Simulation summary

orthorhombic Ba4Li3AgP4 (space group Imm2)
functional: DFT-PBEsol
remark: doubtful
effective mass of electrons: 0.39 m0

tetragonal MgAg2SiS4 (space group I-42m), using the MgAg2GeS4 cell parameters
functional: vdW-DF2
calculated energy gap: 1.05 eV

tetragonal ordered Hf0.25Ti0.75Sn2 (space group P422)
functional: r²SCAN+D3(BJ)-ATM
density of states within about 0.4 eV of the Fermi energy: 0.538 states/eV per atom

rhombohedral CaLu2SnO6 (space group R3)
functional: DFT-PBEsol
lowest zone-center optical phonon frequency (negative if imaginary): 118.3 cm-1
⟨ε_∞⟩: 4.177
long-wavelength index of refraction (isotropic average): 2.044
optical anisotropy Δn (n_e − n_o): -0.060

SrPb2Bi (space group P4/mmm)
functional: vdW-DF3-opt1
lowest zone-center optical phonon frequency (negative if imaginary): 39.41 cm-1

cubic Ba2Rh (space group Fm-3m), using the Sr2Rh cell parameters
functional: optPBE-vdW
density of states within about 0.2 eV of the Fermi energy: 0.783 states/eV per atom
avg. Fermi velocity v_F: 4.075 10⁵ m/s

tetragonal PdRh2Pt (space group I-4m2)
functional: SevenNet-l3i5 (machine-learned potential)
lowest zone-center optical phonon frequency (negative if imaginary): 94.24 cm-1

orthorhombic BaSrCdCl6 (space group Imm2)
functional: DFT-PBEsol
lowest zone-center optical phonon frequency (negative if imaginary): -50.28 cm-1
⟨ε_∞⟩: 3.456
long-wavelength index of refraction (isotropic average): 1.859

monoclinic Mg2Sn2P3As (space group C2), +2.25% biaxial strain in (001), no Poisson relaxation
functional: DFT-PBEsol
lowest zone-center optical phonon frequency (negative if imaginary): 78.52 cm-1

hexagonal WMo2AlC2 (space group P63/mmc)
functional: r²SCAN-L
remark: doubtful: it includes the strain energy of another functional's geometry
heat of formation: -0.02 eV atom⁻¹

monoclinic Zr4Mo (space group C2/m)
functional: DFT-HSE06
remark: doubtful: it includes the strain energy of another functional's geometry
heat of formation: 0.09 eV atom⁻¹

orthorhombic NaK2TlBr4 (space group Cmmm)
functional: AM05
remark: doubtful: it includes the strain energy of another functional's geometry
mixing energy relative to NaTl3Br4 and NaK3Br4 in the Cmmm structure: -2.724 meV/atom

SrPb4Se2S3 (space group Immm)
functional: DFT-r2SCAN
remark: doubtful
effective mass of electrons: 0.43 m0

Cs2CdCl3I (space group I4mm), on the lattice of Cs2PbCl3I
functional: DFT-r2SCAN
remark: without LO-TO splitting
maximum zone-center phonon frequency (no LO-TO splitting): 239 cm-1

monoclinic Mo3Ru (space group P2/m), using the Mo3Ag cell parameters
functional: AM05
density of states within about 0.2 eV of the Fermi energy: 1.241 states/eV per atom
avg. Fermi velocity v_F: 3.593 10⁵ m/s

trigonal TaWSSe3 (space group P3m1)
functional: rVV10
remark: without LO-TO splitting
maximum zone-center phonon frequency (no LO-TO splitting): 354 cm-1

TiPdGe (space group P-62m), +1% uniaxial strain along [11-20]
functional: DFT (LDA)
density of states within about 0.2 eV of the Fermi energy: 0.539 states/eV per atom

CaCd2In (space group Fm-3m)
functional: r²SCAN-L
density of states within about 0.2 eV of the Fermi energy: 0.374 states/eV per atom

monoclinic In2Ga4AsP3Bi2 (space group C2)
functional: PET-OMAD-S (machine-learned potential)
cell volume per atom: 25.6 Å3/atom

calcite LuBO3 (space group R-3c)
functional: DFT-r2SCAN
cell volume per atom: 11.3 Å3/atom
experiment: volume = 11.31 Å³/atom (diffraction)

tetragonal dizirconium silicide (Zr2Si) (space group I4/mcm)
functional: optB86b-vdW
calculated energy gap: 0.00 eV
experiment: band gap = 0 eV (tetragonal, metallic, no gap)

Sc4AuAg3 (space group P4/mmm)
functional: r²SCAN+SOC
heat of formation: -0.45 eV atom⁻¹

hexagonal RbAlPH (space group P63mc)
functional: AM05
heat of formation: -0.48 eV atom⁻¹

trigonal GaBNSb (space group P3m1), +2.4% isotropic strain within the (0001) plane
functional: DFT-HSE06
calculated energy gap: 0.00 eV